compound; symmetry; system; functional; result; experimental value
Ag2Cr3S8Ta; R-3m; neutral Ag antisite on the S site (AgS) (next to 1 Ag, 2 Cr and 1 Ta), 28-site supercell; PBEsol; "density of electronic states g(E) within roughly 0.4 eV on either side of the Fermi level 0.259 states/eV per atom; spin polarisation near the Fermi level 3.36 %; cell spin magnetic moment 16.94 μ_B; largest single-site spin moment (m_max) 2.757 μ_B"; -
Fe8MgTa3; Cm; -; r2SCAN+rVV10; "density of electronic states g(E) within roughly 0.4 eV on either side of the Fermi level 0.653 states/eV per atom; spin polarisation near the Fermi level 9.44 %; largest single-site spin moment (m_max) 2.449 μ_B"; -
Ni12Sb3Ti; P4/mmm; Au-for-Ni substitution (AuNi) (site 2 of 5), 8.33% Au doping; OFR2; density of electronic states g(E) within roughly 0.4 eV on either side of the Fermi level 0.771 states/eV per atom; -
Fe3Mn; P6_3/mmc; -; AM05; "density of electronic states g(E) within roughly 0.4 eV on either side of the Fermi level 1.177 states/eV per atom; largest single-site spin moment (m_max) 0.001 μ_B"; -
Cu3NiPt2; I4_1/amd; -; HSE06; density of electronic states g(E) within roughly 0.4 eV on either side of the Fermi level 0.451 states/eV per atom; -
HfZrTi3N5; I4mm; C substituting for N (next to 1 Hf, 4 Ti and 1 Zr), 20% C; HSE06; density of electronic states g(E) within roughly 0.4 eV on either side of the Fermi level 0.289 states/eV per atom; -
Au2CuIn2Sn; R3m; neutral Cu-on-Au antisite (next to 1 Cu, 4 In and 3 Sn), 24-atom cell; r2SCAN; density of electronic states g(E) within roughly 0.4 eV on either side of the Fermi level 0.341 states/eV per atom; -
L10 NiPt; -; -; LDA; "density of electronic states g(E) within roughly 0.4 eV on either side of the Fermi level 1.611 states/eV per atom; spin polarisation near the Fermi level -27.27 %; largest single-site spin moment (m_max) 0.620 μ_B"; Ni0.5Pt0.5 (alloy, Fm-3m): ordered moment = 0.28 μB (for Ni, magnetic diffuse neutron scattering)
InGe; P4/mmm; -; r2SCAN-L; density of electronic states g(E) within roughly 0.4 eV on either side of the Fermi level 0.499 states/eV per atom; -
AgAuSn8; C222; -; r2SCAN; "density of electronic states g(E) within roughly 0.4 eV on either side of the Fermi level 0.400 states/eV per atom; mixing enthalpy with respect to Ccce AuSn4 and Ccce AgSn4 0.614 meV per atom"; -
Cu2MgS4Sb; I-42m; Li-for-Cu substitution (LiCu), 1/8 substitution; rev-vdW-DF2; density of electronic states g(E) within roughly 0.4 eV on either side of the Fermi level 0.327 states/eV per atom; -
Fe3MnNiPd; Pm; Au-for-Pd substitution (AuPd), 1/6 substitution; r2SCAN; "density of electronic states g(E) within roughly 0.4 eV on either side of the Fermi level 0.661 states/eV per atom; spin polarisation near the Fermi level -59.54 %"; -